DFT results

Q: What does HSE06 give for Au$_{5}$Ta (C2/m)?
A: The calculated band gap is 0.00 eV.

Q: What does PBEsol give for a neutral cobalt-on-iron antisite defect in HfCoFeSi$_{2}$ (I$\bar{4}$m2) (calculated in a cell of 25 atoms)?
A: The density of states N(E) averaged over approximately E$_{F}$ ± 0.4 eV is 0.548 states/eV per atom.

Q: What does LDA+U give for the (001) surface of CoI2O6 (P21) (9.3 Å film)?
A: The conduction band minimum below the vacuum level is 3.78 eV.

Q: What does OFR2 give for a mercury dopant on a zinc site in Zn$_{3}$Cu$_{2}$Sc$_{3}$ (P$\bar{6}$2m) (1 of 9 replaced) (remark: doubtful: it includes the strain energy of another functional's geometry)?
A: The substitution energy E$_{sub}$ is -0.17 eV.

Q: What does r2SCAN give for the (001) surface of V8AlGe2 (C2/m) (16.8 Å film) (remark: doubtful: a missing or small moment may come from starting with too little spin, or none)?
A: The work function is 3.68 eV.

Q: What does HSE06 give for GaFe$_{8}$ (Immm)?
A: The net magnetization is 2.42 μB per atom.

Q: What does PBEsol give for InPt$_{2}$Ba (R$\bar{3}$m)?
A: The calculated band gap is 0.00 eV.

Task: estimate the HISS result for the (010) surface of Co$_{3}$IrRu (Imm2) (3.5 Å slab).
Answer: density of states N(E) averaged over approximately E$_{F}$ ± 0.2 eV 0.271 states/eV per atom, spin polarisation near the Fermi level 8.69 % and max. atomic spin moment m$_{s}$ 2.388 μ_B

Q: What does HSE06 give for GeSb$_{2}$Te$_{4}$ (R3m)?
A: The calculated maximum bandgap in the neighbourhood of the Fermi energy is 0.424 eV and the calculated E$_{LUMO}$ − E$_{HOMO}$ is 0.424 eV.

Q: What does r2SCAN give for Ga$_{2}$Au$_{2}$Sb (P6$_{3}$/mmc)?
A: The density of states N(E) averaged over approximately E$_{F}$ ± 0.2 eV is 0.311 states/eV per atom.

Task: estimate the r2SCAN result for the neutral magnesium vacancy (8-fold site) in Bi$_{2}$IrMg$_{6}$ (P31m) (27-atom cell, chemical potentials of the pure elements) (remark: doubtful: it includes the strain energy of another functional's geometry).
Answer: formation energy 1.25 eV

Q: What does GAM give for the (010) surface of AgGaS2 (Pna21) (11.9 Å film)?
A: The IP is 6.05 eV.

Task: estimate the r2SCAN result for a tin dopant on a gallium site (12-fold site) in Ga$_{5}$IrZr$_{3}$ (P31m) (1 of 15 replaced).
Answer: a 6.730 Å, lattice constant c 4.047 Å, ⟨d⟩ from the doped site to its 12 NNs 2.953 Å and change in average atomic volume 1.535 %

Task: estimate the r2SCAN result for Pb substituting for In in InBiO2 (R-3m) (1 in 7).
Answer: density of states N(E) averaged over approximately E$_{F}$ ± 0.4 eV 0.120 states/eV per atom

Q: What does PET-OMat-S (machine-learned potential) give for SnAg$_{2}$Ca (Pmmn) (remark: doubtful: it relaxed to a cell whose proportions differ from the given one's by over 8%)?
A: The cell volume per atom is 23.2 Å^3/atom.

Task: estimate the vdW-DF result for CsRbBr2F12 (R-3m) (remark: doubtful: the result may owe much to the strain of another method's geometry).
Answer: electron band mass 4.12 mₑ

Q: What does r2SCAN give for the (110) surface of YbAu2 (I4/mmm) (7.8 Å film)?
A: The extent of the slab's atomic coordinates along the surface normal is 5.336 Å.

Task: estimate the r2SCAN+rVV10 result for ordered Hf$_{2}$In$_{0.5}$Ga$_{0.5}$ (P4/mcc).
Answer: density of states N(E) averaged over approximately E$_{F}$ ± 0.4 eV 0.938 states/eV per atom

Q: What does r2SCAN+D3(BJ)-ATM give for Na substituting for Al in chalcopyrite AgAlS2 (I-42d) (1 in 8)?
A: The calculated maximum bandgap in the neighbourhood of the Fermi energy is 2.272 eV and the calculated E$_{LUMO}$ − E$_{HOMO}$ is 0.000 eV.
In the lab, undoped AgAlS2 (I-42d) shows a band gap of 3.13 eV (single crystal, room-temperature gap).

Q: What does r2SCAN give for the (001) surface of In$_{4}$Ni$_{3}$ (C2/m) (9.8 Å slab)?
A: The surface energy σ is 1.03 J/m^2.

Task: estimate the r2SCAN+SOC result for an aluminum dopant on a silicon site in B20 TcSi (1 of 16 replaced) (remark: doubtful: it includes the strain energy of another functional's geometry).
Answer: substitution energy E$_{sub}$ 0.33 eV

Task: estimate the HSE06 result for the (0001) surface of Sn$_{4}$AgNi$_{2}$ (R$\bar{3}$m) (8.8 Å slab) (remark: doubtful: it includes the strain energy of another functional's geometry).
Answer: surface energy σ 0.94 J/m^2

Q: What does r2SCAN give for a sheet of ZrSnSe4 (Pmn21) (1 layer)?
A: The calculated band gap is 0.00 eV.

Task: estimate the HSE06 result for AlHfC$_{2}$ (P4/mmm).
Answer: density of states N(E) averaged over approximately E$_{F}$ ± 0.4 eV 0.453 states/eV per atom

Task: estimate the r2SCAN+D3(BJ) result for Ba4Ga6Al8SiGe (I-42m).
Answer: formation enthalpy -0.41 eV per atom

Task: estimate the r2SCAN result for a titanium dopant on a hafnium site in ZnCuRhHf (F$\bar{4}$3m) (1 of 8 replaced).
Answer: a 6.190 Å, ⟨d⟩ from the doped site to its 8 NNs 2.602 Å and change in average atomic volume -1.110 %

Task: estimate the PBEsol result for Bi$_{8}$Pt$_{4}$PdNi$_{3}$ (P$\bar{3}$m1).
Answer: cell volume per atom 21.2 Å^3/atom

Q: What does optB88-vdW give for a gold dopant on a rhodium site (site 1 of 3) in Pt$_{4}$Rh$_{5}$Ir (P4/mmm) (dopant: Au, 20%)?
A: The density of states N(E) averaged over approximately E$_{F}$ ± 0.4 eV is 1.481 states/eV per atom.

Q: What does HSE06 give for Bi$_{2}$Pt$_{2}$HfMg (Fdd2)?
A: The calculated E$_{LUMO}$ − E$_{HOMO}$ is 0.058 eV.

Task: estimate the SevenNet-l3i5 (machine-learned potential) result for the (11$\bar{2}$0) surface of ordered In$_{0.25}$Ga$_{0.75}$P$_{0.75}$As$_{0.25}$ (R3m) (7.9 Å slab).
Answer: surface energy σ 0.51 J/m^2

Q: What does PET-OMAD-S (machine-learned potential) give for Pt$_{2}$YSrP$_{2}$ (P$\bar{3}$m1)?
A: The Voigt–Reuss–Hill shear modulus is 42.72 GPa, the Hill-averaged Young's modulus is 112.4 GPa, the elastic stiffness c11 is 197.0 GPa, the elastic stiffness c12 is 109.5 GPa, the elastic stiffness c13 is 63.45 GPa and the elastic stiffness c33 is 109.5 GPa.

Task: estimate the LDA result for an indium dopant on a zinc site in GaZnAg (I4mm) (1 of 9 replaced).
Answer: density of states N(E) averaged over approximately E$_{F}$ ± 0.4 eV 0.250 states/eV per atom